crystal; symmetry; theory; K0 [GPa]; observed
rock-salt CaTe; Fm-3m; PBE0; 39; bulk modulus 42 GPa (rock-salt)
LiH; Fm-3m; PBE0; 37; bulk modulus 34.8 GPa (polycrystal, 298 K, isothermal, 7Li isotope, Born-Mayer fit, static compression)
ceria (CeO2); Fm-3m; HSEsol; 221; bulk modulus 230 GPa (fluorite)
CoP3; Im-3; r2SCAN+D4; 163; bulk modulus 152 GPa (skutterudite)
L12 ScAl3; Pm-3m; AM05; 94; bulk modulus 99 GPa (L1_2, 298 K)
CuSe3Br; Pmna, orthorhombic; revPBE+D3, Reuss's bound, as under hydrostatic pressure; 26; -
α-quartz-type gallium orthoarsenate; -; r2SCAN+D3; 39; -
mullite-type Ga4Bi2O9; -; PBEsol; 94; bulk modulus 102 GPa (synchrotron powder XRD in diamond anvil cell)